Simulation summary

ordered Sn₀.₇₅Ge₀.₂₅C (Pm, #6) by DFT (PBE) -> mean Ge–neighbor distance (3 nearest neighbors) 2.105 Å, mean Sn–neighbor distance (3 nearest neighbors) 2.212 Å
Sn₂Cd₂Ni₃ (C2/m, #12), (110) slab, t_film = 7.7 Å by DFT (PBE) -> density of electronic states g(E) within roughly 0.2 eV on either side of the Fermi level 0.626 states/eV per atom
CdInAlO4 (R3m), (11-20) surface, 5.0 Å film by PBEsol+D3(BJ) (remark: doubtful: it includes the strain energy of another functional's geometry) -> surface energy 1.53 J m-2
ordered AlSe₀.₅S₀.₅ (P6̄m2, #187), neutral sulfur vacancy, supercell size: 32 atoms, reference: pure elements by DFT-LDA (remark: doubtful: it includes the strain energy of another functional's geometry) -> formation energy E_f 3.97 eV
TaSi₄C₅ (P3m1, #156), neutral silicon self-interstitial, 40-site supercell by r2SCAN meta-GGA -> density of electronic states g(E) within roughly 0.4 eV on either side of the Fermi level 0.159 states/eV per atom
SnPt2S6 (P-3m1), neutral S-on-Sn antisite, 36-atom cell, from the pure elements by PBE+D3(BJ) -> formation energy E_f 2.62 eV
VO2, (100) film, about 11 Å thick by DFT (PBEsol) -> a-axis lattice constant 2.816 Å, lattice parameter b 4.554 Å, ⟨dNN⟩ 1.844 Å, distance between the outermost atomic planes 11.00 Å
Ta2O5 (Pmmn), (010) surface, 6.6 Å film by optB86b-vdW (remark: doubtful: it includes the strain energy of another functional's geometry) -> surface energy 0.95 J m-2
PbF2 (Fm-3m), (111) surface, 3.5 Å film by HSE06@PBE -> calculated smallest direct gap 5.877 eV [measured: bulk PbF2 (cubic, Fm-3m): band gap 5.0 eV]
Sn₂MoS₆ (C2/m, #12) by vdW-DF -> density of electronic states g(E) within roughly 0.2 eV on either side of the Fermi level 0.455 states/eV per atom, degree of spin polarisation around EF 40.40 %, highest spin moment of any atom 0.647 μ_B
NiPd (C2/m, #12) by DFT (PBEsol) -> density of electronic states g(E) within roughly 0.4 eV on either side of the Fermi level 1.446 states/eV per atom, degree of spin polarisation around EF -57.06 %, highest spin moment of any atom 0.818 μ_B
silicon, neutral copper interstitial, 54-site supercell by DFT (PBEsol) -> displacement d_max of the most displaced host atom 0.067 Å
ordered Ge₁.₅Si₁.₅N₄ (R3, #146), neutral silicon vacancy, supercell size: 28 atoms, reference: pure elements by RPBE (remark: doubtful: it includes the strain energy of another functional's geometry) -> formation energy E_f 8.91 eV
GeSe, neutral Ge vacancy in a sheet, 36-atom cell by DFT (PBE) -> distance between the outermost atomic planes 2.789 Å, average outward displacement of the defect's nearest neighbors 0.160 Å, displacement d_max of the most displaced host atom 0.221 Å
HfNa₈O₆ (R3̄, #148) by DFT (PBE) -> formation energy from the elements -1.72 eV/atom
calcium zirconium sulfide (Pnma, #62) by HSE06@PBE -> calculated band gap Eg 1.48 eV
3R-molybdenum disulfide, freestanding sheet, 1 ML by DFT-LDA -> ionization potential 6.16 eV [measured: MoS2 (2H monolayer, P63/mmc): ionisation energy 6.02 eV (monolayer, UPS)]
Cu₆Sr₂P₅ (I4/mmm, #139), (101) slab, t_film = 4.1 Å by r2SCAN+D4+SOC -> vacuum work function 3.54 eV
In₂NP, slab model of the (100) surface, ~8 Å thick, indexed on the ordered crystal's axes, outermost P replaced by As by r2SCAN+D4 -> E_vac − E_CBM 4.24 eV
NbSb3O10 (Cm) by DFT (PBEsol) -> formation energy referenced to the Cmcm phases of Sb₂O₅ and Nb₂O₅ 8.937 meV per atom
Ge₂Sb₂Se₂S₃ (Cm, #8) by r2SCAN meta-GGA (remark: doubtful: it includes the strain energy of another functional's geometry) -> formation energy from the elements -0.20 eV/atom
ReMoS₄, neutral rhenium vacancy in a sheet, 36-site supercell by r2SCAN meta-GGA -> vacuum work function 5.04 eV
ordered In₀.₅Ga₀.₅Se (P3̄m1, #164) by PBE+D3(BJ) -> calculated smallest direct gap 0.409 eV
Al₂Ga₂SbAs₃ (Cm, #8) by PW91 (remark: doubtful: it includes the strain energy of another functional's geometry) -> formation energy from the elements -0.36 eV/atom
BiSbTe₃ (P2/m, #10) by PET-OMat-S+D3(BJ) (machine-learned potential) (remark: without LO-TO splitting) -> ω_max(Γ) 153 1/cm [measured: BiSbTe3 (alloy, R-3m): highest zone-centre phonon 155.5 cm⁻¹ (Raman)]
TlRbCl₃ (Fm3̄m, #225) by r2SCAN meta-GGA -> mean atomic volume 34.2 Å³/atom
MgPbI4 (P-3m1), neutral I vacancy (next to 3 Pb), 24-atom cell by PBE+D3(BJ) -> average outward displacement of the defect's nearest neighbors -0.225 Å, displacement d_max of the most displaced host atom 0.306 Å
AlInZn₃O₆ (R3m, #160), neutral oxygen vacancy (site 4 of 6), 33-site supercell by DFT (PBEsol) -> average outward displacement of the defect's nearest neighbors -0.004 Å, displacement d_max of the most displaced host atom 0.029 Å
TiZr₂HfN₄ (R3m, #160), neutral zirconium vacancy (site 2 of 2), supercell size: 32 atoms, reference: pure elements by PET-MAD-S 1.6 (machine-learned potential) -> formation energy E_f 2.24 eV
YAl4N5 (C2/m), Cd substituting for Al (6-fold site), 1 in 24 by r2SCAN meta-GGA -> a-axis lattice constant 9.873 Å, lattice parameter b 2.985 Å, c-axis lattice parameter 7.602 Å, mean distance between the dopant and its 6 nearest neighbours 2.288 Å, relative change in volume per atom 1.383 %
Sn₂Sc₂O₇ (Fd3̄m, #227) by DFT (PBEsol) -> a-axis lattice constant 10.11 Å
Cu₂AgNi (P2₁/m, #11), (010) slab, t_film = 4.0 Å by r2SCAN+rVV10 (remark: doubtful: it includes the strain energy of another functional's geometry) -> surface energy 1.85 J m-2